First-principles data

[r2SCAN] orthorhombic CaAuAl (Pnma), c > a > b: lattice constant a = 7.287 Å, lattice constant b = 4.512 Å, lattice constant c = 7.754 Å; vs observed: a = 7.282, b = 4.503, c = 7.789 Å (X-ray diffraction, on the paper's own axes)
[r2SCAN] wurtzite BeO alloyed with Mg at 50% of the cation sites, no applied stress, one SQS realization with cell contents Be₂₄Mg₂₄O₄₈ (remark: not checked against measurements): lattice constant a = 3.048 Å, lattice constant c = 4.541 Å